cubic Hf4Co7Ge6 (space group Im-3m), substitutional platinum on the germanium site (Pt_Ge), 1 in 12; optB88-vdW; density of states within about 0.4 eV of the Fermi level: 0.510 states/eV per atom
monoclinic Hf2TiN3 (space group P21/m), (100) face, 10.8 Å film; DFT-r2SCAN; mean distance to the nearest neighbour: 2.111 Å; distance between the film's outermost nuclei: 9.557 Å; shortest distance between two atoms: 1.957 Å
hexagonal PdCoGe (space group P-62m), neutral germanium-site vacancy (V_Ge) (next to 3 Co, 2 Ge and 6 Pd), 27-atom cell, from the pure elements; DFT-HSE06 (remark: not the ground state; doubtful: it includes the strain energy of another functional's geometry); formation energy: 0.05 eV
CoPd (space group R-3m), (0001) surface, 8.4 Å film; DFT-r2SCAN; magnetic moment: 1.10 μB/atom
tetragonal Sc8GeAs5 (space group I-4), substitutional lutetium on the scandium site (Lu_Sc) (site 2 of 2), 1 in 16; DFT-PBEsol; substitution energy: 0.19 eV
tetragonal Nb5Mo4 (space group I4/mmm); SevenNet-l3i5 (machine-learned potential); elastic constant C44: 21.82 GPa; Poisson's ratio (Hill average): 0.430; longitudinal speed of sound in a polycrystal: 5.203 km/s; transverse speed of sound in a polycrystal: 1.823 km/s; elastic Debye temperature: 239.4 K
MgLa2O4 (space group Cmce), (110) surface, 10.0 Å film; WC; electron affinity: 1.12 eV
zircon-type LuCrO4; DFT-r2SCAN; lattice constant a: 7.001 Å; lattice constant c: 6.170 Å; density: 6.390 g/cm³; mean distance to the nearest neighbour: 1.784 Å; shortest distance between two atoms: 1.692 Å [measured: a = 7.027, c = 6.2 Å (diffraction)]
ZnSnPSb (space group Cc), Ge substituting for P, 1 in 8; DFT-r2SCAN; calculated widest gap near the Fermi level: 0.340 eV; calculated gap between filled and empty levels: 0.000 eV
triclinic Y3CuO6 (space group P-1), (110) face, 11.5 Å film; DFT-HSE06; mean distance to the nearest neighbour: 2.017 Å; distance between the film's outermost nuclei: 10.49 Å; shortest distance between two atoms: 1.824 Å
orthorhombic Ta5Ru6Cu (space group Immm), neutral tantalum-site vacancy (V_Ta) (site 1 of 3), 24-atom cell, from the pure elements; DFT-PBEsol; formation energy: 2.28 eV
orthorhombic FeCu3O6 (space group Cmmm), substitutional fluorine on the oxygen site (F_O) (4-fold site), 1 in 18; DFT-r2SCAN (remark: not the ground state; doubtful); density of states within about 0.4 eV of the Fermi level: 0.290 states/eV per atom; spin polarisation near the Fermi level: -43.04 %; net spin moment of the cell: 20 μB